Zr$_{2}$S [Pnnm] by r2SCAN -> average volume per atom 19 Å³ per atom
NdCoSi$_{3}$ [I4mm] by r2SCAN (remark: 4f moments left out) -> total magnetic moment per atom 0.0 μ_B/atom
V2O3 [Ia-3] by HSE06 -> calculated smallest direct gap 2.22 eV, volumetric mass density 4.83 g/cm3, ΔE vs. competing phases -74 meV per atom; vs measured: V2O3 (C2/c): band gap = 0.6 eV (at an unstated temperature); V2O3 (corundum, R-3c): density = 4.87 g/cm³ (given as specific gravity)
K$_{2}$SrCd$_{2}$O$_{4}$ [C2/m] by r2SCAN -> formation energy from the elements -1.7 eV/atom
AgCo(SO$_{4}$)$_{2}$ [C2/m], spin-restricted by r2SCAN+rVV10 -> formation energy from the elements -1.3 eV/atom
orthorhombic BaSi$_{2}$ [Pnma], temperature: 300, doping: 20 by r2SCAN's bands with HSE06's correction to the gap (with spin-orbit coupling) -> calculated signed energy gap E$_{g}$ including SOC (negative for overlapping bands) 1.28 eV
K$_{2}$Mn$_{2}$Si$_{3}$O$_{9}$(011) [Pc] by r2SCAN (remark: may be polar) -> γ$_{surf}$ 0.9 J/m²
Mn$_{5}$B$_{6}$ [Cmmm], u: 6.0, double counting: fixed, bands: pbesol, kelvin: 300 by PBEsol+DMFT at 300 K with U = 6 eV and a fixed double counting -> spectral weight on magnetic ions normalised to the total at the poorer edge of the DMFT energy gap, assigned 0 if there is no gap or a broad band sets it 0.00 %
Tl2Cr3Te6 [C2/m] by r2SCAN+rVV10 (remark: the magnetic order is undecided) -> maximum local moment m$_{max}$ 3.15 μ_B, saturation magnetization 0.30 T, Fermi-level spin polarization magnitude 34 %, energy advantage of parallel spin alignment over the best alternative arrangement 3 meV per magnetic atom
Cu$_{2}$BeI$_{4}$ [I-42m] by HSE06 -> calculated smallest direct gap 3.78 eV, bandgap calculated with spin–orbit coupling (SOC) 3.53 eV
YIrGe [Pnma] by r2SCAN -> compression modulus 145 GPa
scheelite SrWO$_{4}$ by r2SCAN+U -> formation energy from the elements -2.8 eV/atom; vs measured: formation enthalpy = -1635 kJ/mol (298 K)
SrBe$_{2}$N$_{2}$ [I4/mcm] by diffusion Monte Carlo on cohesion (with LDA's fixed nodes, against r2SCAN) -> DMC correction to the cohesive energy -0.20 eV/atom
Y$_{3}$Au(011) [Pnma] by r2SCAN -> γ$_{surf}$ 1.1 J/m²
MgNi6As4 [P-6m2] by r2SCAN -> formation energy from the elements -0.3 eV/atom
NiTa$_{3}$S$_{6}$ [P6$_{3}$22] by r2SCAN -> shear elastic modulus 67 GPa, Young's modulus of elasticity 162 GPa
Ca$_{2}$Co$_{2}$Rh$_{3}$B$_{4}$ [Fmmm] by r2SCAN -> formation energy from the elements -0.5 eV/atom
BiIrO$_{4}$ [P2$_{1}$/c] by r2SCAN -> volumetric mass density 10.20 g/cm3, ΔE vs. competing phases 28 meV per atom, atomization energy per atom 4.48 eV/atom, total density of states (TDOS) at E$_{F}$ 0.44 per eV per atom
CaFeAl$_{4}$ [Pmma] by r2SCAN -> shear elastic modulus 57 GPa, Young's modulus of elasticity 136 GPa
LiPd2Bi [Fm-3m] by r2SCAN+rVV10 -> formation energy from the elements -0.4 eV/atom
Sc$_{3}$P$_{2}$ [Pnma] by r2SCAN -> shear elastic modulus 64 GPa, Young's modulus of elasticity 158 GPa
Ca6ZrO8 [Fm-3m] by r2SCAN -> formation energy from the elements -3.3 eV/atom
ZnAl$_{2}$Te$_{4}$ [I-4] by r2SCAN+rVV10 -> compression modulus 37 GPa
Y$_{3}$Zn$_{2}$Ga$_{9}$ [Immm] by r2SCAN -> volumetric mass density 6.61 g/cm3, atomization energy per atom 3.42 eV/atom, total density of states (TDOS) at E$_{F}$ 0.228 per eV per atom